DFT results

- tetragonal Cu$_2$CoAl$_3$ in P4/mmm: PET-OMat-S (machine-learned potential) bulk modulus B 133 GPa
- triclinic Nb$_3$VO$_{10}$ in P1: GGA-PBEsol calculated bandgap energy 2.03 eV
- orthorhombic Hf$_3$NbO$_8$ in Cmmm, uniaxial strain ε = -2% along [001]: PBEsol+DMFT calculated bandgap energy 0.58 eV
- Sn2TeSe6 in P-31m: r2SCAN+D3(BJ) density ρ 5.752 g/cm^3, average nearest-neighbor distance ⟨d$_{NN}$⟩ 2.728 Å, a 6.691 Å, c 6.246 Å, average nearest-neighbor distance at the 3-coordinate Se site 2.747 Å
- hexagonal Na$_2$O in P6$_3$mc: HSE mean atomic volume 14.3 Å³ per atom; vs measured: Na2O (Fm-3m): volume = 14.25 Å³/atom (diffraction)
- tetragonal WGeO$_4$ in P4/mmm, under an applied pressure of 3 GPa: PET-MAD-S 1.6 (machine-learned potential) mean atomic volume 9.7 Å³ per atom
- trigonal NbSn$_3$Se$_6$Te$_2$ in P3m1: r2SCAN+D3(BJ) mean atomic volume 25.7 Å³ per atom
- WCr2PtC in P4/mmm, +1% biaxial strain in the (001) plane, other dimensions held: r2SCAN+rVV10 magnetic moment per atom 0.00 μB per atom